First-principles data

crystal & space group & case & theory & result & observed \\
\hline
fluorite TiO2 & Fm-3m & - & SCAN+rVV10 & volume per atom 9.2 Å³ per atom & TiO2 (P42/mnm): volume = 10.39 Å³/atom (diffraction) \\
Co$_{2}$Fe$_{3}$Zr & #44 & - & r²SCAN & density of states N(E) averaged over approximately E$_{F}$ ± 0.4 eV 0.782 states/eV per atom; spin polarization near the Fermi level -49.58 %; highest zone-center phonon frequency of the computed cell 379.8 cm^-1; largest on-site spin moment 3.129 μ_B & - \\
TaHf$_{3}$N$_{4}$ & #25 & uniaxial ε_[100] = +2.25%, ε$_{⊥}$ = 0 & TASK & density of states N(E) averaged over approximately E$_{F}$ ± 0.2 eV 0.290 states/eV per atom & - \\
Al$_{2}$Cd & #225 & - & HSE12+SOC & compression modulus 58 GPa & - \\
Hf$_{2}$Ba$_{3}$O$_{7}$ & #139 & (100) plane strained biaxially by -0.75% & GW (G0W0 from r2SCAN) & calculated band gap 5.06 eV & - \\
GaPt$_{2}$TiLa & #119 & - & HISS & volume per atom 19.8 Å³ per atom & - \\
AlPtMoW & #216 & - & HSE & lowest optical-branch frequency at the BZ center (negative for an imaginary mode) 129.9 cm^-1 & - \\
MoW$_{2}$S$_{5}$Te & #156 & - & rVV10 & volume per atom 19.7 Å³ per atom & - \\
NbPt2 & Immm & - & rMS-RPBEl & density of states N(E) averaged over approximately E$_{F}$ ± 0.2 eV 0.510 states/eV per atom; mean magnitude of the group velocity on the Fermi surface 6.412 10⁵ m/s & - \\
MgAu$_{2}$ZnSn & P3m1 & at the lattice parameters of MgAu$_{2}$ZnAl & r2SCAN+SOC & density of states N(E) averaged over approximately E$_{F}$ ± 0.2 eV 0.150 states/eV per atom & - \\
InCu$_{4}$La & #216 & - & GGA-PBEsol & volume per atom 16.2 Å³ per atom & - \\
Cu$_{5}$Ti & #65 & - & r²SCAN & volume per atom 12.3 Å³ per atom & - \\